DFT results

r2SCAN predicts that RuIn4 (Im-3m) has a volume of 24.0 Å³/atom. r2SCAN+rVV10 predicts that KHoS2 (R-3m) has a volume of 25.1 Å³/atom. When it is measured, the volume is 25.39 Å³/atom (303 K, diffraction). r2SCAN+rVV10 gives Na2InSn2Cl7 (Imm2) a volume of 29.6 Å³/atom. r2SCAN+U+rVV10 predicts that C12H16I3KMnO15 (P1) has a volume of 11.7 Å³/atom. Measurements on it find a volume of 12.11 Å³/atom (296 K, diffraction). r2SCAN predicts that AuGaSn (P-1) has a volume of 21.7 Å³/atom. r2SCAN+U gives Sr8Co4Fe4O23 (Imm2) a volume of 11.7 Å³/atom. r2SCAN+rVV10 predicts that Pb2MgO2Cl2 (C2/m) has a volume of 20.1 Å³/atom. r2SCAN predicts that Ca2Rh4GaSn3 (P-4m2) has a volume of 20.5 Å³/atom. r2SCAN+rVV10 gives C7H8N2O3S (P-1) a volume of 9.3 Å³/atom. Measurements on it find a volume of 9.81 Å³/atom (110 K, diffraction). r2SCAN gives Sr2Au2In (C2/c) a volume of 27.6 Å³/atom. r2SCAN+rVV10 gives C14H14CdO8 (P-1) a volume of 9.2 Å³/atom. r2SCAN gives EuSn(PO4)2 (C2/m) a volume of 13.3 Å³/atom. r2SCAN gives Ti3Pd4 (I4/mmm) a volume of 15.5 Å³/atom. r2SCAN+rVV10 predicts that Rb3ScSb2Se6 (C2/m) has a volume of 29.3 Å³/atom. r2SCAN predicts that CsRbGeO3 (C2/m) has a volume of 20.7 Å³/atom. r2SCAN+rVV10 gives CdTe (Pbca) a volume of 34.9 Å³/atom. As measured, CdTe (F-43m) has a volume of 34.01 Å³/atom (diffraction).